{"compound": "SrCaTi2O6", "space_group": "I-42m", "method": "GGA-PBE", "calculated largest Eg near the Fermi energy [eV]": 2.234, "calculated energy of the lowest unoccupied state relative to the highest occupied state [eV]": 2.234}
{"compound": "Mg₂SnGeO₆", "space_group": "R3", "method": "HSE", "calculated largest Eg near the Fermi energy [eV]": 4.939, "calculated energy of the lowest unoccupied state relative to the highest occupied state [eV]": 4.939}
{"compound": "m-zirconium(IV) oxide", "system": "Y_Zr, substituted fraction x = 1/8", "method": "SCAN", "calculated largest Eg near the Fermi energy [eV]": 4.266, "calculated energy of the lowest unoccupied state relative to the highest occupied state [eV]": 0.000, "measured": "undoped ZrO2 (P21/c): band gap = 5.5 eV"}
{"compound": "zinc indium selenide (ZnIn₂Se₄)", "space_group": "I4̄", "method": "B3LYP", "calculated largest Eg near the Fermi energy [eV]": 2.392, "calculated energy of the lowest unoccupied state relative to the highest occupied state [eV]": 2.392, "measured": "band gap = 1.74 eV (thiogallate, 300 K, indirect, optical)"}
{"compound": "beta-Si3N4", "space_group": "P63/m", "system": "neutral Si vacancy, 28-atom cell", "method": "PBE+D3", "calculated largest Eg near the Fermi energy [eV]": 3.274, "calculated energy of the lowest unoccupied state relative to the highest occupied state [eV]": 0.000, "measured": "undoped Si3N4 (amorphous): band gap = 5.0 eV (stoichiometric)"}
{"compound": "HgZnSTe", "space_group": "R3m", "system": "neutral Hg_S, simulation box of 28 atoms", "method": "GGA-PBE", "calculated largest Eg near the Fermi energy [eV]": 0.627, "calculated energy of the lowest unoccupied state relative to the highest occupied state [eV]": 0.000}
{"compound": "gallium monosulfide (GaS)", "system": "I_S in a sheet, substituted fraction x = 1/18", "method": "HSE06+D3(BJ)", "calculated largest Eg near the Fermi energy [eV]": 2.643, "calculated energy of the lowest unoccupied state relative to the highest occupied state [eV]": 0.000, "largest atomic spin magnetic moment [Bohr magnetons]": 0.055}
{"compound": "KLaTi₂O₆", "space_group": "P4/mmm", "system": "neutral V_La, simulation box of 40 atoms", "method": "GGA-PBE", "remark": "doubtful: the moment doesn't fit the electron count, so bands are partly filled on this k-mesh", "calculated largest Eg near the Fermi energy [eV]": 2.051, "calculated energy of the lowest unoccupied state relative to the highest occupied state [eV]": 0.000}
{"compound": "γ-SnF2", "space_group": "P41212", "method": "PBE0@PBE", "calculated largest Eg near the Fermi energy [eV]": 4.787, "calculated energy of the lowest unoccupied state relative to the highest occupied state [eV]": 4.787}
{"compound": "gamma-copper monobromide", "space_group": "F4̄3m", "method": "GGA-PBE", "calculated largest Eg near the Fermi energy [eV]": 0.440, "calculated energy of the lowest unoccupied state relative to the highest occupied state [eV]": 0.440, "measured": "band gap = 2.96 eV (sphalerite, 298 K)"}
{"compound": "ordered Zr₀.₅Hf₀.₅O₂", "space_group": "P4̄m2", "system": "neutral Hf_Zr, simulation box of 48 atoms", "method": "GGA-PBE", "calculated largest Eg near the Fermi energy [eV]": 4.375, "calculated energy of the lowest unoccupied state relative to the highest occupied state [eV]": 4.375}
{"compound": "AlVC2", "space_group": "P63mc", "system": "Si substituting for Al, 1 in 8", "method": "GGA-PBEsol", "calculated largest Eg near the Fermi energy [eV]": 0.458, "calculated energy of the lowest unoccupied state relative to the highest occupied state [eV]": 0.000}
{"compound": "Zn4SnSiO8", "space_group": "F-43m", "system": "neutral Zn vacancy, 28-atom cell", "method": "GGA-PBE", "remark": "doubtful: the moment doesn't fit the electron count, so bands are partly filled on this k-mesh", "calculated largest Eg near the Fermi energy [eV]": 1.376, "calculated energy of the lowest unoccupied state relative to the highest occupied state [eV]": 0.000}
{"compound": "Si2N2O", "space_group": "Cmc21", "system": "F substituting for O, 1 in 6", "method": "GGA-PBEsol", "calculated largest Eg near the Fermi energy [eV]": 3.848, "calculated energy of the lowest unoccupied state relative to the highest occupied state [eV]": 0.000}
{"compound": "NaLiTaNbO₆", "space_group": "R3", "system": "Cd_Li, substituted fraction x = 1/4", "method": "GGA-PBEsol", "calculated largest Eg near the Fermi energy [eV]": 3.868, "calculated energy of the lowest unoccupied state relative to the highest occupied state [eV]": 0.000}
{"compound": "ordered In₀.₅Ga₀.₅Se", "space_group": "R3m", "method": "PBE+D3(BJ)", "calculated largest Eg near the Fermi energy [eV]": 0.316, "calculated energy of the lowest unoccupied state relative to the highest occupied state [eV]": 0.316}
{"compound": "WSeTe", "space_group": "P-6m2", "method": "r²SCAN+rVV10", "calculated largest Eg near the Fermi energy [eV]": 0.673, "calculated energy of the lowest unoccupied state relative to the highest occupied state [eV]": 0.673}
{"compound": "ordered Ge₁.₅Si₁.₅N₄", "space_group": "Pm", "system": "Sn_Si (site 2 of 3), substituted fraction x = 1/6", "method": "HSE06@PBE", "calculated largest Eg near the Fermi energy [eV]": 4.280, "calculated energy of the lowest unoccupied state relative to the highest occupied state [eV]": 4.280}
{"compound": "greenockite (cadmium monosulfide)", "method": "LDA", "calculated largest Eg near the Fermi energy [eV]": 0.907, "calculated energy of the lowest unoccupied state relative to the highest occupied state [eV]": 0.907, "measured": "band gap = 2.58 eV (at 1.3 K)"}
{"compound": "ordered HfS₀.₅Se₁.₅", "space_group": "Pm", "system": "Te_Se (site 1 of 3), substituted fraction x = 1/12", "method": "HSE06@PBE", "calculated largest Eg near the Fermi energy [eV]": 1.168, "calculated energy of the lowest unoccupied state relative to the highest occupied state [eV]": 1.168, "measured": "undoped HfS0.5Se1.5 (alloy, P-3m1): band gap = 1.35 eV (300 K, optical absorption edge)"}
{"compound": "Cd6SSe5", "space_group": "P3m1", "system": "neutral Cd vacancy (site 6 of 6), 36-atom cell", "method": "GGA-PBEsol", "calculated largest Eg near the Fermi energy [eV]": 0.494, "calculated energy of the lowest unoccupied state relative to the highest occupied state [eV]": 0.000}
{"compound": "kyanite (Al₂SiO₅)", "system": "neutral V_Si (site 2 of 2), simulation box of 32 atoms", "method": "HSE06@PBE", "calculated largest Eg near the Fermi energy [eV]": 4.096, "calculated energy of the lowest unoccupied state relative to the highest occupied state [eV]": 1.592, "total spin magnetic moment of the cell [Bohr magnetons]": 4, "largest atomic spin magnetic moment [Bohr magnetons]": 0.527, "measured": "undoped Al2SiO5 (kyanite, P-1): band gap = 9.4 eV (300 K, normal-incidence specular reflectance)"}
{"compound": "InAl2As2P", "space_group": "P3m1", "system": "neutral P-on-As antisite (next to 3 Al and 1 In), 54-atom cell", "method": "r²SCAN+D3(BJ)", "calculated largest Eg near the Fermi energy [eV]": 1.819, "calculated energy of the lowest unoccupied state relative to the highest occupied state [eV]": 1.819}
{"compound": "lithium tetrathiophosphate (Li₃PS₄)", "space_group": "Fmm2", "system": "Si_P, -0.75% biaxial strain in the (110) plane (indexed on the ordered cell), 1 in 4", "method": "PBE+D3(BJ)", "remark": "doubtful: the moment doesn't fit the electron count, so bands are partly filled on this k-mesh", "calculated largest Eg near the Fermi energy [eV]": 2.770, "calculated energy of the lowest unoccupied state relative to the highest occupied state [eV]": 0.000}
{"compound": "WMoSTe3", "space_group": "P3m1", "method": "SCAN", "calculated largest Eg near the Fermi energy [eV]": 0.320, "calculated energy of the lowest unoccupied state relative to the highest occupied state [eV]": 0.320}
{"compound": "Al3InN4", "space_group": "P-43m", "system": "Cd substituting for In, 1 in 4", "method": "revTPSS", "calculated largest Eg near the Fermi energy [eV]": 1.968, "calculated energy of the lowest unoccupied state relative to the highest occupied state [eV]": 0.000}
{"compound": "ordered Sn₀.₆₂₅Si₀.₃₇₅", "space_group": "Cm", "method": "HSE", "calculated largest Eg near the Fermi energy [eV]": 0.207, "calculated energy of the lowest unoccupied state relative to the highest occupied state [eV]": 0.207}
{"compound": "tungstia (WO₃)", "space_group": "Cmmm", "system": "neutral Cuᵢ, +0.75% biaxial strain in the (110) plane, 32-atom supercell", "method": "r²SCAN0", "calculated largest Eg near the Fermi energy [eV]": 0.870, "calculated energy of the lowest unoccupied state relative to the highest occupied state [eV]": 0.000, "total spin magnetic moment of the cell [Bohr magnetons]": 1, "largest atomic spin magnetic moment [Bohr magnetons]": 0.190, "measured": "undoped WO3 (P21/c): band gap = 2.7 eV"}
{"compound": "ordered SnS₁.₅Se₀.₅", "space_group": "Imm2", "method": "HSEsol", "calculated largest Eg near the Fermi energy [eV]": 1.453, "calculated energy of the lowest unoccupied state relative to the highest occupied state [eV]": 1.453}
{"compound": "Mg₂CdSnO₄", "space_group": "Pm", "system": "neutral V_O (next to 2 Cd, 1 Mg and 1 Sn), simulation box of 32 atoms", "method": "HSE06@PBE", "calculated largest Eg near the Fermi energy [eV]": 1.239, "calculated energy of the lowest unoccupied state relative to the highest occupied state [eV]": 1.239}
{"compound": "ordered Ga₀.₂₅Al₀.₇₅N", "space_group": "Pmn2₁", "system": "neutral Al_Ga, simulation box of 32 atoms", "method": "GGA-PBEsol", "calculated largest Eg near the Fermi energy [eV]": 3.551, "calculated energy of the lowest unoccupied state relative to the highest occupied state [eV]": 3.551, "measured": "Ga0.25Al0.75N (alloy, wurtzite, P63mc): band gap = 5.25 eV (film, 300 K, deep-UV photoluminescence)"}
{"compound": "HfTiO4", "space_group": "Pmc21", "method": "r²SCAN", "calculated largest Eg near the Fermi energy [eV]": 3.177, "calculated energy of the lowest unoccupied state relative to the highest occupied state [eV]": 3.177, "measured": "HfTiO4 (orthorhombic, Pbcn): optical gap = 3.42 eV (nanostructure, nanocrystalline sputtered film, allowed indirect transition, optical transmission)"}